Computed values

When CsRbGeBr4 (I4mm, No. 107) is calculated with HSE06, the theoretical electronic band gap is 1.71 eV.
We ran PBEsol on GaSnSb (P-3m1, No. 164) (+1.5% [1-100] uniaxial strain) and found that its theoretical electronic band gap is 0.00 eV.
When ZnMoN2 (P63/mmc) is calculated with HSE06, the theoretical electronic band gap is 0.97 eV.
When Cd2Al2S2Se3 (P-3m1) is calculated with HSEsol, the theoretical electronic band gap is 1.48 eV.
When Ga7As6Sb (R3m, No. 160) (keeping the In7As6Sb lattice) is calculated with HSE06, the theoretical electronic band gap is 0.00 eV.
We ran HSEsol on Zn5Cu4 (I4/mmm, No. 139) (at 4 GPa) and found that its theoretical electronic band gap is 0.00 eV.
We ran HISS on ScGe2 (Cmcm) (+3.6% uniaxial strain along [001]) and found that its theoretical electronic band gap is 0.00 eV. In the lab, unstrained ScGe2 (Cmcm) shows a band gap of 0 eV (a metal, no gap).
We ran HSE06 on hcp Au (P63/mmc) (-0.5% uniaxial strain along [11-20]) and found that its theoretical electronic band gap is 0.00 eV. In the lab, unstrained Au (Fm-3m) shows a band gap of 0 eV (a metal, no gap).